Simulation summary

At the DFT (PBEsol) level, trigonal AlGaInSb3 (P3m1) shows a density of 5.193 g/cm³, a mean distance to the nearest neighbour of 2.681 Å, a lattice constant a of 4.427 Å, a lattice constant c of 10.87 Å and a mean distance from the Sb site to its 4 nearest neighbours of 2.714 Å.

At the DFT (PBE) level, monoclinic AlGa2InP4 (Pm) (keeping the InGa2AlAs4 lattice) shows a computed smallest direct gap of 0.422 eV.

According to DFT (PBE), trigonal Ga2NAs (P3m1) (biaxially strained by -1.2% in the (0001) plane) has a volume of 17.3 Å³/atom.

Experimentally, unstrained SiC (15-layer polytype, R3m) has a = 3.08, c = 37.7 Å. Experimentally, unstrained SiC (15R, R3m) has a density of 3.21 g/cm³. According to DFT (PBEsol), 15R-silicon carbide (+0.5% strain applied along the [0001] axis) has a lattice constant a of 3.079 Å, a lattice constant c of 37.99 Å, a density of 3.203 g/cm³, a mean distance to the nearest neighbour of 1.887 Å, a shortest distance from Si to its first shell of neighbours of 1.886 Å and a longest distance from Si to its first shell of neighbours of 1.902 Å.

At the r2SCAN meta-GGA level, hexagonal RhHfGe (P-62m) shows a volume of 16.3 Å³/atom.

According to MACE-MPA-0 (machine-learned potential), WGa2 (P63/mmc) has an elastic constant C44 of 83.65 GPa and a Poisson's ratio (Hill average) of 0.393.

At the WC level, a two-dimensional structure of IrAsI (isotropic in-plane strain of -3%) shows a density of states within about 0.2 eV of the Fermi level of 0.860 states/eV per atom.

At the DFT-LDA level, rhombohedral Al2BiLaO6 (R3) (remark: doubtful) shows a hole mass (harmonic mean over directions) of 2.403 m_e.

In experiments on LiNbO3 (R3c), the smallest direct gap is 4.12 eV (optical absorption). According to WC, ilmenite-type lithium niobate (R-3) has a computed smallest direct gap of 3.846 eV.

According to PET-OMat-S+D3(BJ) (machine-learned potential), rhombohedral Sn3Ga3CaSr2H3 (R3) has an elastic constant C44 of 33.45 GPa, a Poisson's ratio (Hill average) of 0.219, a longitudinal speed of sound in a polycrystal of 4.098 km/s, a transverse speed of sound in a polycrystal of 2.459 km/s and an elastic Debye temperature of 294.5 K.

At the rev-vdW-DF2 level, monoclinic Ge4SSe2Te (Pm) (-1.5% strain applied along the [010] axis) shows a lattice constant a of 4.534 Å, a lattice constant b of 3.860 Å, a lattice constant c of 11.00 Å, a density of 5.246 g/cm³, a mean distance to the nearest neighbour of 2.562 Å and a shortest distance from S to its first shell of neighbours of 2.441 Å.

At the r²SCAN+D3(BJ)-ATM level, HfGeSi2O8 (Pm) shows a hole mass (harmonic mean over directions) of 1.654 m_e.

In experiments on SiSSe (phase not stated), the density is 2.63 g/cm³ (orthorhombic, shock-synthesised). At the PBE+D3(BJ) level, trigonal SiSSe (P3m1) shows a density of 3.985 g/cm³, a mean distance to the nearest neighbour of 2.375 Å, a lattice constant a of 3.375 Å, a lattice constant c of 5.876 Å and a mean distance from the Si site to its 6 nearest neighbours of 2.389 Å.

According to DFT (PBEsol), CdCoO3 (P4/mmm) (at 6 GPa) has a density of states within about 0.2 eV of the Fermi level of 0.621 states/eV per atom, a spin polarisation near the Fermi level of -74.47 % and a largest spin moment on one atom of 1.643 μB.

According to EAM (force field), L12 Pt3Ag (Pm-3m) (+0.5% biaxial strain in the (110) plane) (remark: without LO-TO splitting) has a highest zone-center phonon of 189 cm-1.

According to DFT (PBEsol), half-Heusler ScPdSb (F-43m) (remark: without LO-TO splitting) has a highest zone-center phonon of 218 cm-1.